Computed values

formula, space group, system, method, result, experiment
NaTl₃Th₂Te₆, No. 12, -, r2SCAN+rVV10, shear modulus 16 GPa; Young's modulus 41 GPa, -
Mg₂HgTe₃, No. 9, -, r2SCAN+rVV10, lattice thermal conductivity along a at 300 K by the Boltzmann equation in r2SCAN 1.20 W/(m K); lattice thermal conductivity along b at 300 K by the Boltzmann equation in r2SCAN 1.06 W/(m K); lattice thermal conductivity along c at 300 K by the Boltzmann equation in r2SCAN 1.27 W/(m K); free path beyond which half of the heat is carried at 300 K by the Boltzmann equation in r2SCAN 73.8 nm; mean lattice thermal conductivity with one isotope of each element at 300 K by the Boltzmann equation in r2SCAN 1.19 W/(m K); share of the heat-carrying phonons' scattering that is by four-phonon collisions at 300 K by the Boltzmann equation in r2SCAN 25.0 %, -
Sr₂PdHg, No. 11, -, r2SCAN+rVV10, density 6.73 g/cm³; energy above competing phases 5 meV/atom; cohesive energy 2.85 eV/atom; states at Fermi level 0.64 per eV per atom, -
Ta4N5, I4/m, -, LDA, volume 10.8 Å³ per atom, -
Cu2ZnMnTe4, I-42m, -, r2SCAN, volume 27.2 Å³ per atom, -
Ba₆ZrO₈, No. 225, -, r2SCAN, bulk modulus 80 GPa, -
magnesiochromite (MgCr₂O₄), -, -, HSE06, calculated band gap 4.76 eV, MgCr2O4 (Fd-3m): band gap = 3.1 eV (nanostructure)
AgAsS₂, No. 62, -, HSE06+D3, calculated band gap 1.88 eV, "AgAsS2 (phase not stated): band gap = 2.11 eV (295 K, indirect, polarization parallel to crystal axis, indirect absorption edge)"
Sr₃Si₄, No. 15, -, r2SCAN, net moment 0.00 μB per atom, -
Hf6IrSb2, P-62m, -, r2SCAN, energy of formation -0.67 eV per atom, -
Sr₂MnSbO₆, No. 87, -, r2SCAN+U, shear modulus 78 GPa; Young's modulus 200 GPa, -
ruarsite (RuAsS), -, -, r2SCAN with independent particles and HSE06's gap, spread of the onset of absorption between polarisations 0.13 eV; electronic permittivity by independent particles 14.87; limiting solar efficiency of a film 500 nm thick 15.6 %; absorption coefficient at 589 nm 5.76 per μm, -
Cu2Te3, C2/m, (20-1) surface, r2SCAN, surface energy 0.18 J/m², -
MgHfF6, Fm-3m, -, HSE06, calculated least direct gap 9.73 eV, -
Ag₂In₂TeS₃, No. 5, "temperature: 300, mass of: In, mass: 69.7", "Boltzmann equation in r2SCAN, with In's mass set to 69.7", "mean lattice thermal conductivity at 300 K by the Boltzmann equation in r2SCAN, with one element's mass changed 0.76 W/(m K); lattice thermal conductivity in its best direction at 300 K by the Boltzmann equation in r2SCAN, with one element's mass changed 0.90 W/(m K); lattice thermal conductivity in its worst direction at 300 K by the Boltzmann equation in r2SCAN, with one element's mass changed 0.66 W/(m K); ratio of the best direction's lattice thermal conductivity to the worst's at 300 K by the Boltzmann equation in r2SCAN, with one element's mass changed 1.37; mean lattice thermal conductivity with one isotope of each element at 300 K by the Boltzmann equation in r2SCAN, with one element's mass changed 0.76 W/(m K); mean width of the phonons, as a share of their frequency, at 300 K by the Boltzmann equation in r2SCAN, with one element's mass changed 4.26 %", -
Hf₂Sn, No. 62, (011)-oriented surface, r2SCAN+rVV10, surface energy 1.83 J/m², -
In₆Se₇, No. 11, -, Boltzmann equation in r2SCAN, "mean width of the phonons, as a share of their frequency, in r2SCAN at 300 K 9.0 %", -
Sr₃P₁₄, No. 14, -, DD-r2SCANH with spin-orbit coupling, excess of the least direct gap over the band gap by DD-r2SCANH 0.05 eV, -
Cu₂Ga₂SeS₃, No. 5, -, "AMSET without the carriers' screening of phonons (r2SCAN's bands fitted to HSE06's, with spin-orbit coupling)", mobility of holes at 900 K by AMSET 11 cm²/(V s); peak power factor with holes at 900 K by AMSET 28.2 μW/(cm K²); Seebeck coefficient with 10¹⁹ holes per cm³ at 900 K by AMSET 525 μV/K; peak figure of merit with holes at 900 K for an assumed lattice 1.23; mobility of holes at 900 K by AMSET along the second-best axis 11 cm²/(V s); rate at which polar phonons scatter holes in the pure crystal at 900 K 158.0 per ps, -
Ga₇AlN₈, No. 156, window: 100 450, HSE06, "strongest Raman line between 100 and 450 cm⁻¹ in HSE06 145 cm⁻¹; scattering efficiency of the strongest Raman line between 100 and 450 cm⁻¹ in HSE06 5.7 10⁻⁹ per cm and steradian; scattering efficiency of all the Raman lines between 100 and 450 cm⁻¹, longitudinal ones aside, in HSE06 12.8 10⁻⁹ per cm and steradian; share of the strongest Raman line between 100 and 450 cm⁻¹ in the spectrum's area, in HSE06 5 %; highest vibration at Γ, without the longitudinal shift, in HSE06 725 cm⁻¹", -
Na₂BeSnS₄, No. 82, -, HSE06, "highest vibration at Γ, without the longitudinal shift, in HSE06 520 cm⁻¹; scattering efficiency of the strongest Raman line above 50 cm⁻¹ in HSE06 1042.6 10⁻⁹ per cm and steradian; scattering efficiency of all the Raman lines above 50 cm⁻¹, longitudinal ones aside, in HSE06 2047.1 10⁻⁹ per cm and steradian; share of the strongest Raman line in the spectrum's area, in HSE06 51 %; frequency of the strongest Raman line in HSE06 360 cm⁻¹", -
Cd₅Te₄S, No. 160, -, HSE06+D3, energy of formation -0.49 eV per atom, -
ZnInAsSe, R3m, -, Boltzmann equation in r2SCAN, "share of the lattice thermal conductivity that is tunnelling between modes at 300 K by the Boltzmann equation in r2SCAN 0.95 %; ratio of the best direction's lattice thermal conductivity to the worst's at 300 K by the Boltzmann equation in r2SCAN 1.02; lattice thermal conductivity in its worst direction at 300 K by the Boltzmann equation in r2SCAN 8.97 W/(m K); mean width of the phonons, as a share of their frequency, at 300 K by the Boltzmann equation in r2SCAN 1.65 %; mean lattice thermal conductivity in r2SCAN at 300 K 9.04 W/(m K)", -
NaCl-type LaN, -, -, r2SCAN+rVV10, net moment 0.00 μB per atom, -
Hf₃SiC, No. 63, -, "Eliashberg theory (on r2SCAN's linear response, with PBEsol's spin-orbit correction)", "Sommerfeld coefficient γ in r2SCAN, with any correction for spin-orbit coupling 7.93 mJ/(mol K²); superconducting temperature by anisotropic Eliashberg theory in r2SCAN, with any correction for spin-orbit coupling 0.4 K; electron-phonon coupling λ in r2SCAN, with any correction for spin-orbit coupling 0.41; superconducting temperature by isotropic Eliashberg theory in r2SCAN, with any correction for spin-orbit coupling 0.4 K; London penetration depth without defects in r2SCAN, with any correction for spin-orbit coupling 59 nm; coherence length without defects in r2SCAN, with any correction for spin-orbit coupling 1083 nm", -
trirutile-type Li₂TiF₆, -, -, r2SCAN, lattice thermal conductivity along a at 300 K by the Boltzmann equation in r2SCAN 3.07 W/(m K); lattice thermal conductivity along b at 300 K by the Boltzmann equation in r2SCAN 3.07 W/(m K); lattice thermal conductivity along c at 300 K by the Boltzmann equation in r2SCAN 2.16 W/(m K); free path beyond which half of the heat is carried at 300 K by the Boltzmann equation in r2SCAN 5.1 nm; mean lattice thermal conductivity with one isotope of each element at 300 K by the Boltzmann equation in r2SCAN 2.78 W/(m K); share of the heat-carrying phonons' scattering that is by four-phonon collisions at 300 K by the Boltzmann equation in r2SCAN 14.6 %, -
LaBi₂O₄Cl, No. 123, -, HSE06, calculated least direct gap 2.70 eV, "LaBi2O4Cl (P21/c): band gap = 2.79 eV (powder, optical absorption edge)"
Ag₂MnGeS₄, No. 82, -, "HSE06, on the structure from r2SCAN, of the electrons alone, at long wavelengths", birefringence 0.032; refractive index 2.391, -
DyCo₄B, No. 191, -, r2SCAN, shear modulus 77 GPa; Young's modulus 201 GPa, -
Co₂Ga₂Ge, No. 164, -, "r2SCAN, from the Fermi surface", mean plasma frequency 4.71 eV, -
chalcopyrite LiGaTe₂, -, -, r2SCANh, volume 29.9 Å³ per atom, -
SnW2O8, P2/c, -, r2SCAN, lattice thermal conductivity in its best direction at 300 K by the Boltzmann equation in r2SCAN 10.96 W/(m K), -